zircon-type CeVO4 / PBE+U / volume 14.7 Å³ per atom; vs measured: volume = 14.83 Å³/atom (diffraction)
Sr2CuO2Br2 [I4/mmm] / PBE+D3 / volume 19.4 Å³ per atom; vs measured: volume = 19.50 Å³/atom (diffraction)
chalcopyrite MnGeAs2 / PBE+D3 / volume 22.6 Å³ per atom
manganese boride (MnB4) [P2_1/c] / revTPSS / volume 7.1 Å³ per atom; vs measured: MnB4 (C2/m): volume = 7.33 Å³/atom (diffraction)
cotunnite-type SrH2 [Pnma] / DFT (LDA) / volume 13.7 Å³ per atom; vs measured: volume = 14.93 Å³/atom (293 K, diffraction)
cubic TlI / OFR2 / volume 36.1 Å³ per atom; vs measured: volume = 36.99 Å³/atom (diffraction)
Mn3Ta2O8 [I41/a] / r²SCAN0 / volume 11.8 Å³ per atom; vs measured: volume = 11.81 Å³/atom (100 K, diffraction)
potassium vanadium oxide (KV4O10) [Cmcm] / r²SCAN+D3 / volume 13.0 Å³ per atom; vs measured: volume = 13.26 Å³/atom (diffraction)
antifluorite Li2Te / hybrid DFT (HSE06) / volume 22.7 Å³ per atom; vs measured: volume = 22.93 Å³/atom (diffraction)
InBr [Cmcm] / B3LYP (remark: it relaxed far from the starting structure) / volume 63.5 Å³ per atom; vs measured: volume = 32.67 Å³/atom (diffraction)
orthorhombic PdS2 / HSEsol / volume 19.5 Å³ per atom; vs measured: volume = 18.99 Å³/atom (diffraction)
Sc-Al compound Sc2Al [P6_3/mmc] / r²SCAN+D4 / volume 21.1 Å³ per atom
Pb2(VO)3(SeO3)5 [Pnma] / DFT (r2SCAN) / volume 14.8 Å³ per atom; vs measured: volume = 14.74 Å³/atom (293 K, diffraction)
GdCd4O(BO3)3 [Cm] / r²SCANh / volume 11.9 Å³ per atom; vs measured: volume = 12.04 Å³/atom (293 K, diffraction)
CaTa4O11 [P6322] / r²SCAN+rVV10 / volume 12.8 Å³ per atom; vs measured: volume = 12.81 Å³/atom (diffraction)
NH4Cl phase III / RPBE / volume 10.8 Å³ per atom